Simulation summary

formula	symmetry	experiment	functional	remark	result
AlMnO5Si	Pnnm	-	r2SCAN+U	-	atomic volume 11.5 Å³/atom
chalcopyrite AlCuTe2	-	band gap 2.06 eV	DFT-HSE06	-	calculated band gap 2.21 eV
NSm	Fm-3m	net moment 0.0175 μB/atom (roughly, with spin and orbital parts nearly cancelling)	DFT-r2SCAN	4f moments left out	net magnetization 0.00 μ_B/atom
LaO9V3	P21/m	-	DFT-HSE06	-	formation enthalpy -2.70 eV/atom